First-principles data

compound; symmetry; case; theory; remark; atomic volume [Å^3/atom]; measured
hafnium titanium molybdenum nitride Hf2TiMoN4; P4mm; pressurized to 3 GPa; r²SCAN; -; 10.7; -
palladium chromium oxide PdCrO2; C2/m; -; PET-OMat-S (machine-learned potential); doubtful: it relaxed to a cell whose proportions differ from the given one's by over 8%; 11.9; -
Li4SiO4; Cmcm; -; MACE-MPA-0 (machine-learned potential); -; 9.5; -
Ga3AlP3As; P3m1; -; PET-MAD-S 1.6 (machine-learned potential); -; 20.9; -
lead hafnium titanium oxide Pb2HfTiO6; Fm-3m; (001) plane strained biaxially by +2.25%; PBE+U; -; 14.0; -
2H-CuAlO2; P6_3/mmc; (0001) plane strained biaxially by -2.4%; PET-OMat-S (machine-learned potential); -; 9.8; unstrained CuAlO2 (P63/mmc): volume = 9.99 Å³/atom (diffraction)
Pb6S5Se; C2/m; -1.5% biaxial strain in the (001) plane; PBEsol; -; 25.7; -
MoWN2; P-6m2; +2% biaxial strain in the (0001) plane; PET-OMat-S (machine-learned potential); -; 10.5; -
bismuth sulfide BiS2; C2/m; (001) plane strained biaxially by -2%; PBE+D3(BJ); -; 22.7; -
Pd2Au; Cmcm; at 8 GPa; PET-OMat-S (machine-learned potential); -; 15.4; -
CaY6Li intermetallic; P-6m2; -; PBEsol; -; 30.8; -
NiCuSn8 intermetallic; C222; -; PBEsol; -; 22.7; -
InBN2; P3m1; -; vdW-DF-C09; -; 10.6; -
fluorite-type SiO2; -; -; PBE; -; 8.0; SiO2 (P3221): volume = 12.55 Å³/atom (diffraction)
lead zirconium niobium oxide Pb2ZrNbO6; R3m; -; PBE; -; 14.3; -
yttrium scandium nitride YScN2; P3m1; (0001) plane strained biaxially by +2%; PBEsol; -; 13.1; -
cadmium zinc telluride Cd2ZnTe3; I-4m2; -; PBE; -; 33.6; -
barium hafnium manganese oxide Ba2HfMnO6; P4/mmm; -; r2SCAN+rVV10; not the ground state; 13.0; -
SnGeO4; Pmn2_1; -; SevenNet-0+D3(BJ) (machine-learned potential); -; 11.0; -
strontium hafnium zirconium oxide Sr2HfZrO6; P4/mmm; -; SevenNet-l3i5 (machine-learned potential); -; 14.5; -
CdSnNSb; P3m1; -; PET-OMat-S (machine-learned potential); -; 25.7; -
Pt2GeSi; Pmn2_1; (010) plane strained biaxially by +0.5%; PBE; -; 16.2; -
V6SiAs; Pm-3; -; MACE-MPA-0 (machine-learned potential); -; 12.9; -
InAl3AsBi3; Cm; +1.2% biaxial strain in the (001) plane; MACE-MPA-0 (machine-learned potential); -; 32.1; -
anti-Ruddlesden-Popper Sr4P2O; I4/mmm; (001) plane strained biaxially by +4.5%; PBE; -; 28.5; -
lead germanide PbGe7; P3m1; -; PBEsol; -; 24.8; -
LiAuCuAl intermetallic; F-43m; -; PET-OMat-S (machine-learned potential); -; 14.1; -
TiNb2CN2; I4mm; -; MACE-MPA-0 (machine-learned potential); -; 10.6; -
hafnium titanium oxide HfTi3O8; Cm; -; MACE-MPA-0+D3(BJ) (machine-learned potential); -; 12.7; -
Rh; Fm-3m; -; SevenNet-l3i5 (machine-learned potential); -; 14.2; volume = 13.75 Å³/atom (diffraction)
lithium calcium chromium fluoride LiCaCrF6; P-31c; non-spin-polarized; PBEsol; -; 12.1; -
antiperovskite Sc3AlN; -; -; LDA; -; 16.3; -